Computed values

InMn2NaTe4 (space group I-42m, No. 121), +1.5% uniaxial strain along [110]
functional: GGA-PBE
unit-cell edge length a: 6.673 Å
lattice parameter c: 12.51 Å
mass per unit volume: 4.520 g/cm³
⟨dNN⟩: 2.783 Å
min. Na–1NN distance: 3.042 Å
distance from Na to its farthest first-shell neighbor: 3.043 Å

GaAl3O6 (space group R3), -3% uniaxial strain along [0001]
functional: PBE0@PBE
calculated lowest direct bandgap: 6.994 eV
measured: GaAl3O6 (alloy, R-3c): band gap 7.88 eV (film, XPS energy-loss onset)

ordered In0.5Ga1.5O3 (space group Cm, No. 8), +4.5% biaxial strain in the (001) plane, other dimensions held
functional: SevenNet-0 (machine-learned potential)
strain energy Es: 44.59 meV atom⁻¹
mean in-plane stress σ∥ (positive = tensile): 12.07 GPa

delta′-niobium nitride (space group P63/mmc, No. 194)
functional: GGA-PBE
unit-cell edge length a: 2.982 Å
lattice parameter c: 5.566 Å
mass per unit volume: 8.282 g/cm³
⟨dNN⟩: 2.214 Å
measured: a = 2.967, c = 5.547 Å (δ', anti-NiAs type); NbN (phase not stated): density 8.47 g/cm³

CdSnAs2 (space group R-3m)
functional: r²SCAN
incompressibility: 72 GPa

Cl5CsPb2 (space group I4/mcm, No. 140), at 3 GPa
functional: PET-OMAD-S (machine-learned potential)
mean atomic volume: 25.9 Å^3/atom
measured: Cl5CsPb2 (I4/mcm) at ambient pressure: volume 30.19 Å³/atom (223 K, diffraction)

Mo3P5TaW (space group P3m1, No. 156)
functional: GGA-PBEsol
mean atomic volume: 14.4 Å^3/atom

SrSbSe2F (space group P4/nmm)
functional: HSE
remark: doubtful: the gap is so narrow that the bands may be crossed or inverted
calculated band gap: 0.13 eV

MoReS3Se (space group P3m1), +1.5% biaxial strain in the (0001) plane
functional: PBE+D3(BJ)
electronic DOS in a window of about ±0.2 eV centered on the Fermi energy: 0.477 states/eV per atom
strain energy Es: 4.348 meV atom⁻¹
mean in-plane stress σ∥ (positive = tensile): 2.617 GPa

AlCo2W (space group P4/mmm, No. 123)
functional: DFT-LDA
lowest optical phonon frequency at Γ (imaginary shown as negative): 158.7 1/cm

FeMn2Pd4Pt (space group Pmm2, No. 25)
functional: GGA-PBEsol
remark: not the ground state
total magnetic moment per atom: 1.51 μB per atom

HfTiV2O8 (space group C222), on the lattice of HfTiZr2O8
functional: r²SCAN
remark: doubtful
electronic DOS in a window of about ±0.4 eV centered on the Fermi energy: 0.443 states/eV per atom
electron spin polarization in an energy window around EF: 99.99 %

cupric oxide (space group P42/mmc, No. 131), at 6 GPa
functional: GGA-PBE
mean atomic volume: 10.9 Å^3/atom
measured: CuO (C2/c) at ambient pressure: volume 10.13 Å³/atom (diffraction)

B4N3P (space group P-6m2, No. 187)
functional: DFT-LDA
E_f: -0.41 eV atom⁻¹

alpha′-CoFe, -3% uniaxial strain along [110], other dimensions held
functional: WC
total magnetic moment per atom: 2.23 μB per atom
measured: unstrained CoFe (ordered CsCl type, Pm-3m): saturation moment per atom 2.5 μB (298 K, atomically ordered, approximate value)

Cr6GaPb (space group Pm-3, No. 200)
functional: GGA-PBE
electronic DOS in a window of about ±0.2 eV centered on the Fermi energy: 0.784 states/eV per atom

HfTiS4 (space group P-3m1), +1% biaxial strain in the (0001) plane
functional: PBE+D3(BJ)
unit-cell edge length a: 3.534 Å
lattice parameter c: 11.22 Å
mass per unit volume: 4.850 g/cm³
⟨dNN⟩: 2.489 Å
min. S–1NN distance: 2.450 Å
distance from S to its farthest first-shell neighbor: 2.527 Å

ordered Mg0.5Cd0.5S0.5Te0.5 (space group P3m1, No. 156), +2% biaxial strain in the (0001) plane
functional: PBE+D3(BJ)
remark: without LO-TO splitting
top zone-centre optical mode: 351 1/cm

ordered Mg0.5Zn0.5O (space group P4/mmm, No. 123), +1.5% biaxial strain in the (001) plane
functional: PBE0@PBE
calculated lowest direct bandgap: 5.073 eV
measured: Mg0.5Zn0.5O (alloy, P63mc): band gap 4.5 eV (film)

ordered CdS0.5Se0.25Te0.25 (space group Pm, No. 6), at 1.5 GPa
functional: Stillinger-Weber (force field)
mean atomic volume: 26.9 Å^3/atom

ordered InAs0.5Sb0.5 (space group P3m1, No. 156)
functional: r²SCAN
E_f: -0.28 eV atom⁻¹

Ag3Au3Sn2 (space group Pmm2, No. 25), -1.6% uniaxial strain along [010]
functional: DFT-LDA
remark: doubtful
electronic DOS in a window of about ±0.2 eV centered on the Fermi energy: 0.310 states/eV per atom

Fe3Pb2 (space group R-3m, No. 166)
functional: PET-OMat-S (machine-learned potential)
incompressibility: 74 GPa

CsRbPdHgI6 (space group P4/nmm)
functional: GGA-PBE
average electron effective mass: 0.51 m₀

LaOPZn (space group P4/nmm, No. 129), +1% biaxial strain in the (100) plane
functional: PW91
hole eff. mass (directional harmonic avg.): 0.416 m₀
strain energy Es: 1.787 meV atom⁻¹
mean in-plane stress σ∥ (positive = tensile): 1.569 GPa

In2LuO6Sc (space group I-42m, No. 121)
functional: GGA-PBE
remark: doubtful: it includes the strain energy of another functional's geometry
E_f: -1.98 eV atom⁻¹

delta′-dititanium nitride (space group I41/amd, No. 141)
functional: GGA-PBE
mean atomic volume: 12.7 Å^3/atom
measured: volume 12.58 Å³/atom (diffraction)

hafnium silicate (space group Cmmm, No. 65)
functional: PBEsol+U
average electron effective mass: 0.53 m₀

HfGeSiO6 (space group P2)
functional: GGA-PBEsol
remark: doubtful
hole eff. mass (directional harmonic avg.): 2.571 m₀

ordered GaSe0.5S0.5, 2D slab, +2% uniaxial strain along a shortest lattice vector
functional: GGA-PBE
remark: doubtful
electron affinity χ: 4.02 eV

galena (PbS) (space group Fm-3m)
functional: GGA-PBEsol
mean atomic volume: 25.7 Å^3/atom
measured: volume 25.98 Å³/atom (200 K, diffraction)

hexagonal tungsten carbide (space group P-6m2, No. 187), +2.4% shear strain between [1-100] and [11-20]
functional: WC+SOC
electronic DOS in a window of about ±0.2 eV centered on the Fermi energy: 0.155 states/eV per atom
average band velocity magnitude at EF: 4.847 10⁵ m/s